Simulation summary

| crystal | symmetry | case | functional | remark | formation enthalpy [eV atom⁻¹] | measured |
|---|---|---|---|---|---|---|
| monoclinic cadmium mercury zinc telluride Cd2HgZn2Te5 | #8 | - | PBE | - | -0.39 | - |
| AgAl | R-3m | - | PET-OMat-S (machine-learned potential) | - | -0.06 | - |
| trigonal Si2CGe | #156 | - | LDA | doubtful: it includes the strain energy of another functional's geometry | 0.32 | - |
| Al6Ga2Te3Se5 | Pm | - | r2SCAN+D3(BJ) | - | -0.62 | - |
| orthorhombic MgSiN2 | #33 | - | PET-OMat-S (machine-learned potential) | - | -1.23 | - |
| B2 RuTi | - | - | PBE | - | -0.75 | formation enthalpy -154 kJ/mol (calorimetry) |
| monoclinic silver copper iodide AgCuI2 | #11 | - | PBE+D3 | doubtful: it includes the strain energy of another functional's geometry | -0.31 | - |
| Pb6SnS7 | R-3m | - | PBE | - | -0.54 | - |
| trigonal magnesium cadmium zinc oxide MgCd2Zn3O6 | #157 | - | PBE | - | -1.46 | - |
| BiSbSTe2 | R3m | sheet, 1 layer | PET-OMat-S+D3(BJ) (machine-learned potential) | - | -0.13 | - |
| monoclinic SnSi2GeO8 | #6 | - | SevenNet-0 (machine-learned potential) | - | -2.06 | - |
| Ag2Cd | Immm | - | r²SCAN | doubtful: it includes the strain energy of another functional's geometry | -0.05 | - |
| Pb2CGe | P63mc | - | PBE | - | 1.01 | - |
| orthorhombic PdCo5NiAgIn4 | #25 | - | SevenNet-0 (machine-learned potential) | - | 0.15 | - |
| orthorhombic titanium chromium nitride Ti2CrN3 | #71 | - | PET-OMat-S (machine-learned potential) | - | -1.32 | - |
| rhombohedral GeTiO3 | #148 | - | MACE-MPA-0 (machine-learned potential) | doubtful: it includes the strain energy of another functional's geometry | -2.42 | - |
| Bi3SbSe3Te3 | - | ultrathin sheet | revPBE | doubtful: it includes the strain energy of another functional's geometry | -0.24 | - |
| orthorhombic titanium iridium oxide TiIrO4 | #65 | - | PBE | doubtful: it includes the strain energy of another functional's geometry | -1.87 | - |
| monoclinic tantalum tungsten sulfide TaWS4 | #8 | ultrathin sheet, 1 ML | LDA | doubtful: it includes the strain energy of another functional's geometry | -1.07 | - |
| rhombohedral ordered In0.5Ga0.5Se | #160 | ultrathin sheet, 1 ML | LDA | - | -0.46 | - |
| monoclinic WSnTeSe3 | #12 | - | PET-OMAD-S (machine-learned potential) | - | -0.21 | - |
| monoclinic ruthenium gallium phosphide Ru2GaP | #4 | - | PBEsol | doubtful: it includes the strain energy of another functional's geometry | -0.44 | - |
| tetragonal Au2CuSn intermetallic | #99 | - | PBEsol | - | -0.05 | - |
| monoclinic Nb2Mo2S3Se2Te3 | #6 | - | PBE+D3(BJ) | - | -0.74 | - |